Calculated properties

r²SCAN gives cubic InPd4Y in F-43m, No. 216 an average volume per atom of 17.9 Å^3/atom. r²SCAN predicts that orthorhombic In3Mg2Sr3 in Immm, No. 71 has an average volume per atom of 30.1 Å^3/atom. r²SCAN predicts that orthorhombic Ag4Al3Sr2 in Fmmm, No. 69 has an average volume per atom of 21.6 Å^3/atom. r²SCAN gives SrSO4 in P6422 an average volume per atom of 16.8 Å^3/atom. In experiments on SrSO4 (Pnma), the volume is 12.79 Å³/atom (diffraction). r²SCAN gives monoclinic MnS2Sb in P2/c, No. 13 an average volume per atom of 21.0 Å^3/atom. r²SCAN gives Gd4IrIn in F-43m an average volume per atom of 27.2 Å^3/atom. r2SCAN+rVV10 gives monoclinic Cl8InKPu2 in P2/m, No. 10 an average volume per atom of 27.7 Å^3/atom. r²SCAN predicts that orthorhombic InMg2Sr8 in Imm2, No. 44 has an average volume per atom of 44.4 Å^3/atom. r2SCAN+U predicts that monoclinic CaCo2O12Si4 in C2, No. 5 has an average volume per atom of 11.2 Å^3/atom. r2SCAN+rVV10 gives triclinic C11H11IN4O in P-1, No. 2 an average volume per atom of 10.4 Å^3/atom. r²SCAN predicts that hexagonal Ca2Cu3Ni in P63/mmc, No. 194 has an average volume per atom of 16.5 Å^3/atom. r²SCAN predicts that trigonal AcCuP2Zn in P3m1, No. 156 has an average volume per atom of 20.6 Å^3/atom. r²SCAN gives monoclinic Cu2Si4Sr3 in C2/m, No. 12 an average volume per atom of 22.6 Å^3/atom. r²SCAN predicts that orthorhombic PPdSr in Pmc21, No. 26 has an average volume per atom of 22.0 Å^3/atom. r2SCAN+U gives triclinic AlFe3Na4O8 in P1, No. 1 an average volume per atom of 13.3 Å^3/atom. r2SCAN+U predicts that BaGdAgFeO5 in P4mm has an average volume per atom of 14.0 Å^3/atom. r2SCAN+rVV10 predicts that monoclinic BaBr6CaRb2 in P21/c, No. 14 has an average volume per atom of 37.6 Å^3/atom. r²SCAN gives tetragonal B4CaCo4La in P4/mmm, No. 123 an average volume per atom of 12.8 Å^3/atom. r2SCAN+U predicts that monoclinic TiP3O9 (titanium(III) metaphosphate) in Cc, No. 9 has an average volume per atom of 12.9 Å^3/atom. r²SCAN predicts that monoclinic O15Sr3Ta4Ti in Pc, No. 7 has an average volume per atom of 13.3 Å^3/atom. r2SCAN+rVV10 predicts that La2YAs3 in I4/mmm has an average volume per atom of 27.9 Å^3/atom. r²SCAN gives monoclinic Al9Fe3Mg in C2/m, No. 12 an average volume per atom of 14.7 Å^3/atom. r2SCAN+rVV10 gives cubic Cl7Cs2Sb in Fm-3m, No. 225 an average volume per atom of 31.9 Å^3/atom. r2SCAN+rVV10 gives tetragonal PbSrTe2 in P4/mmm, No. 123 an average volume per atom of 35.7 Å^3/atom.